Simulation summary

orthorhombic ZnSiN2 (Pna21) was studied in DFT (PBE), where its computed largest spacing between adjacent energy levels near the Fermi level equals 3.202 eV and its computed E_LUMO − E_HOMO equals 3.202 eV. Within HSE06@PBE, a neutral Se-on-Ga antisite in InGaSe2 (P-6m2) (32-atom cell) (remark: doubtful) is found to have a computed largest spacing between adjacent energy levels near the Fermi level of 0.691 eV. Within DFT (PBE), a neutral N vacancy (site 2 of 4) in GeSi2N4 (Cc) (28-atom cell) is found to have a computed largest spacing between adjacent energy levels near the Fermi level of 1.094 eV and a computed E_LUMO − E_HOMO of 0.072 eV. As measured, BaGa4Se7 (Pc) has a band gap of 2.73 eV. BaGa4Se7 (Pc, no. 7) was studied in HSE06+D3(BJ), where its computed largest spacing between adjacent energy levels near the Fermi level equals 2.587 eV and its computed E_LUMO − E_HOMO equals 2.587 eV. Within DFT-LDA, the point defect In_Ge (next to 2 S and 1 Se) in a sheet of ordered GeS0.5Se0.5 (site fraction 1/16) is found to have a computed largest spacing between adjacent energy levels near the Fermi level of 0.773 eV and a computed E_LUMO − E_HOMO of 0.000 eV. Bi2O8WZr (C2, no. 5) was studied in BLYP, where its computed largest spacing between adjacent energy levels near the Fermi level equals 2.143 eV and its computed E_LUMO − E_HOMO equals 2.143 eV. The neutral point defect V_P (site 1 of 7) in Al6GaP7 (Cm, no. 8) (42-atom simulation cell) was studied in DFT (PBEsol), where its computed largest spacing between adjacent energy levels near the Fermi level equals 1.211 eV and its computed E_LUMO − E_HOMO equals 0.000 eV. Experiment gives unstrained ClFPb (P4/nmm) a band gap of 5.2 eV (single crystal, reflection spectroscopy). matlockite (ClFPb) (biaxially strained by -1.5% in the (001) plane) was studied in PBE0@PBE, where its computed largest spacing between adjacent energy levels near the Fermi level equals 5.175 eV and its computed E_LUMO − E_HOMO equals 5.175 eV. Within DFT (PBE), the neutral point defect V_As in Al4As2PSb (P-42m, no. 111) (64-atom simulation cell) is found to have a computed largest spacing between adjacent energy levels near the Fermi level of 0.465 eV and a computed E_LUMO − E_HOMO of 0.000 eV. Measurements on undoped GaAs (cubic, F-43m) find a band gap of 1.42 eV (direct). Within HSE06@PBE, P substituting for As in zinc-blende GaAs (F-43m) (1 in 16) is found to have a computed largest spacing between adjacent energy levels near the Fermi level of 0.938 eV and a computed E_LUMO − E_HOMO of 0.938 eV. Within RPBE, LuO7ScSi2 (C2, no. 5) is found to have a computed largest spacing between adjacent energy levels near the Fermi level of 4.594 eV and a computed E_LUMO − E_HOMO of 4.594 eV. Within DFT-LDA, ordered Sn0.5Ge0.5O2 (Pmn2_1, no. 31) is found to have a computed largest spacing between adjacent energy levels near the Fermi level of 1.007 eV and a computed E_LUMO − E_HOMO of 1.007 eV.